DFT results

HSE12s gives LaPd2SbAs (P4/nmm) a DOS within ~0.2 eV of EF of 0.255 states/eV per atom.
PET-OMat-S (machine-learned potential) predicts that NpAs2 (P4/nmm) has a volume of 21.1 A^3/atom. In the lab, it shows a volume of 20.95 Å³/atom (diffraction).
DFT-HSE06 gives ZnSe (P6_3mc) a theoretical Eg^dir of 2.520 eV. Measurements on ZnSe (zincblende, F-43m) find a band gap of 2.7 eV (298 K).
DFT-PBEsol predicts that Ti3C2Si (P63/mmc) (+3% biaxial strain in the (10-10) plane) has a DOS within ~0.4 eV of EF of 0.326 states/eV per atom, a strain energy of 26.79 meV/atom and a mean in-plane normal stress in the tension-positive convention of 11.52 GPa.